{"formula": "Ga3AlSbAs3", "sg": "Pm, monoclinic", "xc": "r²SCAN+rVV10", "volume [Å³/atom]": 24.0}
{"formula": "BeCN2", "sg": "I-42d, tetragonal", "case": "at 12 GPa", "xc": "G0W0+BSE", "binding energy of the lowest direct exciton [eV]": 1.041, "energy of the lowest bright exciton [eV]": 5.827, "refractive index at 589 nm with excitons": 2.004}
{"formula": "zinc-blende BAs", "case": "at 12 GPa", "experiment": "BAs (F-43m) at ambient pressure: volume 13.63 Å³/atom (diffraction)", "xc": "r²SCAN", "volume [Å³/atom]": 12.7}
{"formula": "MoOBr2I2", "sg": "C2/m, monoclinic", "xc": "vdW-DF-cx", "density of states within about 0.2 eV of the Fermi level [states/eV per atom]": 0.294, "shear modulus (Hill average) [GPa]": 17.70, "Young's modulus (Hill average) [GPa]": 43.92, "Poisson's ratio (Hill average)": 0.241}
{"formula": "double perovskite Ca3WO6", "case": "+0.75% shear strain between [100] and [010]", "xc": "GGA-PBEsol", "lowest optical phonon at the zone centre (negative if imaginary) [cm⁻¹]": 72.44, "mean electronic relative permittivity": 4.424, "long-wavelength refractive index (mean over directions)": 2.103}
{"formula": "Al3Ga5C2O8", "sg": "P1, triclinic", "xc": "GGA-PBEsol", "remark": "doubtful", "hole mass (harmonic mean over directions) [m_e]": 6.322}
{"formula": "V2In", "sg": "I4/mmm", "case": "-1% biaxial strain in the (001) plane", "xc": "HSE", "density of states within about 0.2 eV of the Fermi level [states/eV per atom]": 0.421, "mean Fermi velocity [10⁵ m/s]": 5.639, "energy relative to the unstrained cell [meV/atom]": 3.108, "mean in-plane stress, positive in tension [GPa]": -3.217}
{"formula": "FePd2Cu", "sg": "P4/mmm, tetragonal", "case": "+1.5% uniaxial strain along [001], other dimensions held", "xc": "EAM (force field)", "lowest optical phonon at the zone centre (negative if imaginary) [cm⁻¹]": 96.08}
{"formula": "FrCsBaSrF6", "sg": "F-43m, cubic", "xc": "GGA-PBEsol", "remark": "doubtful", "hole mass (harmonic mean over directions) [m_e]": 1.395}
{"formula": "CdAlInGeSbAs3", "sg": "P1, triclinic", "xc": "r²SCAN+D3(BJ)", "remark": "doubtful: it includes the strain energy of another functional's geometry", "formation energy [eV/atom]": -0.24}
{"formula": "V6WGe", "sg": "Pm-3, cubic", "xc": "HSE", "computed band gap [eV]": 0.00}
{"formula": "Hg2Ge2P3Sb", "sg": "C2, monoclinic", "xc": "PET-MAD-S 1.6 (machine-learned potential)", "lowest optical phonon at the zone centre (negative if imaginary) [cm⁻¹]": 36.45}
{"formula": "HgAlSeBr", "sg": "Cm, monoclinic", "xc": "DD-r²SCANH", "computed smallest direct gap [eV]": 3.753}
{"formula": "ZrAs2O6F2", "sg": "P-3m1", "xc": "r²SCAN+D3(BJ)", "density [g/cm³]": 3.826, "mean distance to the nearest neighbour [Å]": 1.697, "lattice constant a [Å]": 5.688, "lattice constant c [Å]": 5.810, "mean distance from the As site to its 4 nearest neighbours [Å]": 1.663}
{"formula": "Ga3Al2BN6", "sg": "P3m1, trigonal", "xc": "DFT-LDA", "formation energy [eV/atom]": -0.96}
{"formula": "IrRh", "sg": "P4/mmm", "xc": "r²SCAN+rVV10", "volume [Å³/atom]": 13.8}